CoNiGe4 [P4/mmm] by PBE → formation energy -0.16 eV/atom
tetragonal CuAgAl2Se4 [I-4, #82], superlattice with a 1 + 1 repeat by PET-MAD-S 1.6 (machine-learned potential) → G_VRH 21.96 GPa, E_Hill 58.80 GPa, frequency of the highest optical mode at Γ in the computed cell 359.6 1/cm
monoclinic Mg6SSe5 [Cm, #8] by r2SCAN → effective mass of electrons 0.23 m0
platinum diselenide (PtSe2), two-dimensional (2D) nanosheet, 180°-twisted bilayer, Se-on-Se stacking by PBE+D3(BJ) → a-axis lattice constant 3.704 Å, average nearest-neighbor distance ⟨d_NN⟩ 2.516 Å, vertical distance between the top and bottom atoms 8.896 Å, vertical separation of the two layer centers 6.240 Å
Ge4SSe3 [Pm] by HSE06@PBE → calculated E_g 1.32 eV; vs observed: GeS0.25Se0.75 (alloy, Pnma): band gap = 1.27 eV (nanostructure, diffuse reflectance)
MgCl2, sheet, two layers, turned 180°, Cl over Cl by r2SCAN+D4 → electron affinity 1.82 eV
fluorite-type strontium chloride by PET-MAD-S 1.6 (machine-learned potential) → G_VRH 14.91 GPa, E_Hill 39.65 GPa, elastic stiffness constant C11 74.93 GPa, elastic stiffness constant C12 20.72 GPa, elastic stiffness constant C44 9.76 GPa, ν_H 0.330; vs observed: shear modulus = 14.41 GPa (fluorite, 298 K, Hill average of single-crystal constants, Brillouin scattering elastic constants), C11 = 70.2 GPa (195 K, ultrasonic pulse echo), C12 = 16.4 GPa (195 K, ultrasonic pulse echo), C44 = 9.45 GPa (fluorite, single crystal, 300 K, ultrasonic), Poisson's ratio = 0.313 (fluorite, single crystal, 300 K, isotropic Hill average from single-crystal elastic constants, ultrasonic pulse)
gallium selenide (GaSe), two-dimensional (2D) nanosheet, 180°-twisted bilayer, Se-on-Se stacking by r2SCAN+D3(BJ) → valence band maximum below the vacuum level 5.83 eV
InGaSeTe, sheet, two layers, parallel, Se over a hollow by rev-vdW-DF2 (remark: doubtful) → electron affinity 4.80 eV
trigonal lithium gallium selenide (LiGaSe2) [P-3m1, #164] by PET-OMAD-S+D3(BJ) (machine-learned potential) → bulk modulus B 55 GPa
Sr2MgZnF8 [P4/mmm], 1 + 1 superlattice by PBEsol+D3(BJ) (remark: doubtful: it includes the strain energy of another functional's geometry) → formation energy -3.44 eV/atom
monoclinic Co2Ni2Si3Ge [Pm, #6] by MACE-MPA-0 (machine-learned potential) → bulk modulus B 173 GPa